crystal, symmetry, functional, energy of formation [eV/atom], measured
L12 In3Yb, -, revTPSS, -0.5, -
Sn3Sc5, #193, B3LYP, -0.7, -
Ga2Ru, #70, optB86b-vdW, -0.4, "formation enthalpy -123 kJ/mol, or -0.4249 eV/atom (powder, high-temperature direct synthesis calorimetry)"
Li2B4O7, #110, vdW-DF3-opt2, -2.6, "formation enthalpy -3374.4 kJ/mol, or -2.6903 eV/atom (tetragonal, 298 K)"
Bi4GeTe7, #164, r2SCAN+D3, -0.2, formation enthalpy -191 kJ/mol (quantitative DTA)
anosovite-type Ta3N5, -, optB86b-vdW, -1.2, "formation enthalpy -849.8 kJ/mol (powder, high-temperature oxide melt drop solution calorimetry)"
Nd3Ni13B2, P6/mmm, HSE06+D3, -0.4, -
B2 AgMg, -, rVV10, -0.2, formation enthalpy -0.195 eV/atom (B2)